| formula | space group | case | expt. | functional | remark | result |
|---|---|---|---|---|---|---|
| Pd2Ni6Ge7Si | Pm | -0.5% biaxial strain in the (001) plane | - | r2SCAN | - | calculated E$_{gap}$ 0.0 eV |
| Ga$_3$Se$_2$S | - | sheet, +3% biaxial strain in its plane | - | HSE06@PBE | - | calculated direct gap E$_g$,dir 2.166 eV |
| BTiN$_2$Cl | I$\bar{4}$m2 | - | - | r2SCAN | - | hole conductivity effective mass (directional harmonic mean) 0.839 m0 |
| wurtzite GaAs | P6$_3$mc | - | GaAs (F-43m): bulk modulus = 74.66 GPa (298 K, isothermal) | r2SCAN | - | compression modulus 72 GPa |
| Ni$_3$B | R$\bar{3}$c | - | Ni3B (Pnma): volume = 9.48 Å³/atom (293 K, diffraction) | PBE | - | average volume per atom 10 A^3/atom |
| RhPt$_2$Ni | P3m1 | - | - | LDA | - | electronic density of states near the Fermi level (within about 0.2 eV) 1.840 states/eV per atom; average band velocity magnitude at E$_F$ 2.644 10⁵ m/s; spin polarisation near the Fermi level -21.97 %; maximum site-projected spin moment 0.837 Bohr magnetons |
| Cs$_2$RbBiF$_6$ | Fm$\bar{3}$m | +1.6% biaxial strain in the (001) plane, other dimensions held | - | PET-OMat-S (machine-learned potential) | - | strain energy 2.457 meV atom⁻¹; average in-plane stress (tensile positive) 0.939 GPa |
| cubic SrTiO3 | Pm-3m | -4.5% biaxial strain in the (001) plane | unstrained SrTiO3 (cubic perovskite, Pm-3m): highest zone-centre phonon = 544 cm⁻¹ (single crystal, 300 K, infrared ellipsometry) | PBE | without LO-TO splitting | maximum zone-center phonon frequency (no LO-TO splitting) 632 cm-1 |
| ordered Hf$_{0.25}$Zr$_{0.75}$O$_2$ | R$\bar{3}$m | - | - | SevenNet-0 (machine-learned potential) | - | G$_{VRH}$ 96.10 GPa; isotropic Young's modulus in the Voigt–Reuss–Hill (VRH) scheme 252.9 GPa; elastic stiffness constant C$_{11}$ 350.0 GPa; elastic stiffness constant C$_{12}$ 151.5 GPa; elastic stiffness constant C$_{13}$ 185.3 GPa; elastic stiffness constant C$_{33}$ 314.9 GPa |
| VTa$_2$NbC$_4$ | Pmm2 | - | - | r2SCAN | - | average volume per atom 11 A^3/atom |
| W4Se3Te5 | Pm | - | - | PBE | doubtful | m$_e$* 0.47 m0 |
| ordered Ga$_{0.5}$Al$_{0.5}$As | P3m1 | - | - | PBEsol | - | calculated E$_{gap}$ 0.7 eV |
| In$_5$Ga$_2$PAs$_6$ | R3m | - | - | PBE | - | calculated E$_{gap}$ 0.0 eV |
| ordered HgS$_{0.5}$Te$_{0.5}$ | P3m1 | -0.5% biaxial strain in the (0001) plane | - | PBEsol | - | average volume per atom 30 A^3/atom |
| Ge$_6$SSe$_2$Te$_3$ | C2 | +1% biaxial strain in the (001) plane | - | optB88-vdW | doubtful: the gap is so narrow that the bands may be crossed or inverted | calculated E$_{gap}$ 0.1 eV |
| ZrWMo$_2$Se$_2$Te$_6$ | Pm | at 2 GPa | - | r2SCAN+rVV10 | - | average volume per atom 24 A^3/atom |
| Ti$_3$Nb$_3$Al$_2$C$_4$ | P$\bar{3}$m1 | - | - | PBE | - | average volume per atom 13 A^3/atom |
| InSb-I | - | - | bulk modulus = 46.7 GPa | PBEsol | - | compression modulus 43 GPa |
| InGaSe2 | I222 | +1% biaxial strain in the (001) plane | - | HSE06@PBE | - | calculated direct gap E$_g$,dir 0.589 eV |
| TiIn | Pm-3m | - | - | PBE | doubtful | magnetic moment 0.2 μB per atom |
| Al5InN6 | P31m | -1.5% biaxial strain in the (0001) plane | - | PBE | - | lowest optical phonon frequency at Γ (imaginary shown as negative) 166.5 cm-1 |
| clausthalite (PbSe) | - | - | melting point = 1065 °C (maximum melting point) | r2SCAN | - | melting temperature 1319 K |
| Zn$_7$S$_2$Se$_5$ | R3m | +2.25% uniaxial strain along [0001], other dimensions held | - | LDA | - | strain energy 4.411 meV atom⁻¹; axial stress under uniaxial loading (tensile positive) 2.959 GPa |
| HgZn$_2$SeTe$_2$ | P3m1 | +4.5% biaxial strain in the (10-10) plane | - | r2SCAN | - | average volume per atom 30 A^3/atom |